DFT results

| Compound | Symmetry | Case | Functional | V/N [A^3/atom] | measured |
|---|---|---|---|---|---|
| ZnSnS2 | P4mm, #99 | under 1 GPa pressure | rev-vdW-DF2 | 21.7 | - |
| Ag5CuSn2 | Pmm2 | -3% biaxial strain in the (001) plane | MACE-MPA-0 (machine-learned potential) | 18.3 | - |
| ScTi3C4 | Cmmm | +1.5% biaxial strain in the (010) plane | PET-MAD-S 1.6 (machine-learned potential) | 11.0 | - |
| TiGe | P63/mmc, #194 | - | AM05 | 17.3 | - |
| Li6S2ClI | P4/mmm | - | GGA-PBE | 20.3 | - |
| Ni2Al5 | I4/mmm, #139 | uniaxially strained by +2.4% along [110] | GGA-PBEsol | 13.8 | - |
| pyrochlore Sb2Pb2O7 | - | - | PET-OMAD-S (machine-learned potential) | 14.1 | volume 12.78 Å³/atom (diffraction) |
| GeSi9 | Cm, #8 | under 3 GPa pressure | GGA-PBEsol | 19.8 | - |